Computed values

We ran DFT-r2SCAN on Pd₃Pt₃Y₂ (space group Pmmm) (+3% equibiaxial strain in (001), other strain components zero) and found that its near-Fermi-level density of states (DOS, window half-width ≈ 0.2 eV) is 0.663 states/eV per atom, its ΔE vs. the undeformed cell is 30.39 meV atom⁻¹ and its average in-plane normal stress (+ tensile, − compressive) is 8.671 GPa. We ran HSE06+D3 on ScSb₃Se₄Te₂ (space group Cm) (-2% uniaxial deformation along [010]) and found that its maximum distance from Se to its first-shell neighbors is 3.286 Å. When In₄Ag₃Ni₅ (space group P3m1) is calculated with DFT-r2SCAN, the cell volume per atom is 15.5 Å³ per atom. When Cd₂MgSe₃ (space group P3m1) (with the lattice vectors of MgCd₂S₃) is calculated with DFT-PBEsol (remark: doubtful), the mean clamped-ion dielectric constant is 6.443 and the n∞ (orientational average) is 2.538. We ran DFT-HSE06 on MnZrSrBaO₆ (space group F4̄3m) (parallel spins) and found that its computed Eg is 3.30 eV. We ran DFT-r2SCAN on InGa4As3P2 (space group R3m) and found that its effective mass of electrons is 0.07 m0. When Pt₃Re (space group P6₃/mmc) is calculated with DFT-PBEsol, the bulk modulus K is 317 GPa. When TaAu3 (space group Pmmn) is calculated with DFT-r2SCAN, the bulk modulus K is 194 GPa. When Sn₄SiS₄Se₆ (space group P3m1) is calculated with PET-OMat-S+D3(BJ) (machine-learned potential), the GH is 19.64 GPa, the aggregate Young's modulus Y (VRH) is 50.68 GPa, the elastic stiffness constant C11 is 116.9 GPa, the elastic stiffness constant C12 is 45.51 GPa, the elastic stiffness constant C13 is 17.05 GPa and the elastic stiffness constant C33 is 37.88 GPa. When CrCo3 (space group I4/mmm) (+0.5% biaxial strain in the (001) plane) is calculated with DFT-PBEsol (remark: doubtful), the near-Fermi-level density of states (DOS, window half-width ≈ 0.2 eV) is 1.241 states/eV per atom, the mean carrier speed at the Fermi energy is 2.440 10⁵ m/s, the spin polarisation of the electronic states near the Fermi level is -23.40 %, the largest single-site spin moment (m_max) is 0.984 μB, the ΔE vs. the undeformed cell is 0.575 meV atom⁻¹ and the average in-plane normal stress (+ tensile, − compressive) is 1.871 GPa. When Ge4SeTe3 (space group Pm) (at 4 GPa) is calculated with DFT-HSE06, the computed smallest direct gap is 0.435 eV. When In2Si2O7 (space group C2/m) (-0.8% uniaxial strain along [001]) is calculated with DFT-r2SCAN, the ΔE vs. the undeformed cell is 0.510 meV atom⁻¹ and the applied uniaxial stress (σ > 0 for tension) is -1.224 GPa. We ran DFT-PBEsol on CuZn₃Au₁₂ (space group Im3̄m) (+2.4% isotropic strain within the (001) plane) and found that its ΔE vs. the undeformed cell is 3.378 meV atom⁻¹ and its average in-plane normal stress (+ tensile, − compressive) is 1.262 GPa. When C₂H₅F₆N₂As (space group P2₁/c) is calculated with rVV10, the GH is 8.59 GPa, the aggregate Young's modulus Y (VRH) is 22.38 GPa and the Poisson's ratio νH in the Hill approximation is 0.303. When WLuBa₂O₆ (space group P4/mmm) is calculated with DFT-r2SCAN, the near-Fermi-level density of states (DOS, window half-width ≈ 0.2 eV) is 0.247 states/eV per atom. We ran DFT-PBEsol on NiPd₄Ru₄ (space group I4/mmm) (+3% uniaxial deformation along [001]) and found that its near-Fermi-level density of states (DOS, window half-width ≈ 0.2 eV) is 1.467 states/eV per atom, its ΔE vs. the undeformed cell is 9.821 meV atom⁻¹ and its applied uniaxial stress (σ > 0 for tension) is 7.807 GPa. We ran PET-OMat-S (machine-learned potential) on PdNi₂Co₃FeMn (space group P1̄) and found that its cell volume per atom is 11.8 Å³ per atom. When In₄Ag₅Ni (space group C2/m) is calculated with optB88-vdW, the near-Fermi-level density of states (DOS, window half-width ≈ 0.2 eV) is 0.438 states/eV per atom. We ran DFT-HSE06 on Sn₄SSe₂Te (space group P4mm) and found that its computed Eg is 0.00 eV. When MoAl5 (space group P321) is calculated with DFT-r2SCAN, the cell volume per atom is 15.1 Å³ per atom. Experimentally, MoAl5 (P321) has a volume of 15.45 Å³/atom (diffraction). When RhAuSe₂ (space group P6₃/mmc) is calculated with DFT-HSE06, the cell volume per atom is 21.9 Å³ per atom. When Sc4Pd3 (space group R-3m) is calculated with DFT-r2SCAN, the near-Fermi-level density of states (DOS, window half-width ≈ 0.2 eV) is 0.697 states/eV per atom, the GH is 35.32 GPa, the aggregate Young's modulus Y (VRH) is 94.43 GPa, the elastic stiffness constant C11 is 141.3 GPa, the elastic stiffness constant C12 is 78.62 GPa and the elastic stiffness constant C13 is 74.65 GPa. We ran PET-OMat-S (machine-learned potential) on PdBaBN (space group P4/nmm) and found that its cell volume per atom is 16.8 Å³ per atom. When Sr₂Se₃ (space group P1̄) is calculated with DFT-r2SCAN, the GH is 17.37 GPa, the aggregate Young's modulus Y (VRH) is 45.77 GPa, the Poisson's ratio νH in the Hill approximation is 0.318, the polycrystalline longitudinal sound velocity is 3.787 km s⁻¹ and the polycrystalline transverse sound velocity is 1.957 km s⁻¹.